DFT results

ZnHgS2 (P63mc) by WC → formation energy per atom -0.5 eV per atom
4H-SiC (P63mc) by SevenNet-0+D3(BJ) (machine-learned potential) → volume per atom 10 Å3/atom; vs observed: SiC (R3m): volume = 10.36 Å³/atom (diffraction)
BaTeF6 (Fdd2) by optB88-vdW (remark: doubtful) → directionally averaged hole effective mass (harmonic mean) 6.062 m0
BiPb2GaO6 (Fm-3m) by PBE → volumetric mass density 9.437 g/cm^3, average distance from each atom to its closest neighbor 2.189 Å, lattice parameter a 8.220 Å, mean bond length between the Ga site and its 6 nearest neighbours 1.994 Å
GaIn3P4 (P3m1), uniaxial [1-100] strain of +2% by SevenNet-0 (machine-learned potential) → volume per atom 25 Å3/atom
GaP (F-43m), same cell size and shape as GaAs by PET-MAD-S 1.6 (machine-learned potential) → polycrystalline longitudinal sound velocity 5.397 km/s, S-wave velocity of the polycrystalline material 3.473 km/s, Debye temperature derived from elastic moduli 400.2 K; vs observed: unstrained GaP (F-43m): longitudinal speed of sound = 6.33 km/s, transverse speed of sound = 3.75 km/s; unstrained GaP (zincblende, F-43m): Debye temperature = 450 K
Li2O (Fm-3m), +1.6% (111) biaxial strain, out-of-plane dimension fixed by PBEsol → average distance from each atom to its closest neighbor 1.986 Å, shortest O nearest-neighbour distance 1.986 Å, d_max from O to its first coordination shell 2.014 Å
IrRuO4 (P21/c), -3% biaxial strain parallel to (001) by r2SCAN → d_max from O to its first coordination shell 1.999 Å, perpendicular strain ε⊥ along the (001) normal 2.881 %
ZnCdSiTe4 (C2) by PET-OMat-S (machine-learned potential) → volume per atom 34 Å3/atom
SnLuPBr (R3m), uniaxial [0001] strain of +0.75% by rVV10 → DOS within ~0.2 eV of EF 0.603 states/eV per atom, mean Fermi speed 2.368 10⁵ m/s, energy difference ΔE with respect to the unstrained lattice 0.162 meV/atom, uniaxial stress σ (positive in tension) 0.237 GPa
MoW (R3), uniaxial [1-100] strain of +1% by EAM (force field) → energy difference ΔE with respect to the unstrained lattice 1.551 meV/atom, uniaxial stress σ (positive in tension) 3.013 GPa
Co3EuSi2 (Imma) by PBE+U → net spin moment 1.1 μB/atom
WTiCP (R3m), +3.6% biaxial strain parallel to (10-10) by r2SCAN → DOS within ~0.2 eV of EF 0.550 states/eV per atom, mean Fermi speed 3.744 10⁵ m/s, energy difference ΔE with respect to the unstrained lattice 38.73 meV/atom, ⟨σ∥⟩ (tension positive) 12.44 GPa
In2PBr (R3m) by LDA → bulk modulus B0 26 GPa
GeSnS2Se2, 2D slab by PBEsol → minimum optical phonon frequency ω_min at the Γ point (imaginary modes negative) 75.59 cm⁻¹
AlInSc6N8 (P-42m) by PET-OMAD-S (machine-learned potential) → bulk modulus B0 146 GPa
MoW3Se8, sheet, +1% biaxial strain in its plane by SevenNet-l3i5 (machine-learned potential) → energy difference ΔE with respect to the unstrained lattice 2.685 meV/atom, mean in-plane stress (σxx + σyy)/2 (negative in compression) 1.322 N/m
VZr2HfN4 (P4mm) by BLYP → DOS within ~0.2 eV of EF 0.494 states/eV per atom, spin polarisation in the vicinity of the Fermi level 30.45 %, maximum site-projected spin moment 1.356 μB
GaTlZnO4 (R3m) by WC (remark: doubtful) → directionally averaged hole effective mass (harmonic mean) 1.911 m0
Hg3Cd3S4Se2 (Cm), uniaxial [100] strain of -0.8% by PBEsol → d_max from Se to its first coordination shell 2.652 Å, ⟨ε⊥⟩ 0.294 %
Al4BaSi3 (P4/mmm) by PET-MAD-S 1.6 (machine-learned potential) → elastic stiffness constant C44 19.86 GPa, Poisson's ratio from the Hill-averaged bulk and shear moduli 0.319, polycrystalline longitudinal sound velocity 4.931 km/s, S-wave velocity of the polycrystalline material 2.542 km/s, Debye temperature derived from elastic moduli 305.2 K
MoTe2 (P21/m) by rev-vdW-DF2 → DOS within ~0.4 eV of EF 0.372 states/eV per atom
Ge4SSe3 (Pmm2) by rev-vdW-DF2 → volumetric mass density 5.208 g/cm^3, average distance from each atom to its closest neighbor 2.493 Å, lattice parameter a 3.985 Å, lattice parameter b 4.011 Å, c 11.16 Å, average first-shell bond length around the Ge site 2.744 Å
MoHfN2 (P-6m2) by MACE-MPA-0 (machine-learned potential) → volume per atom 11 Å3/atom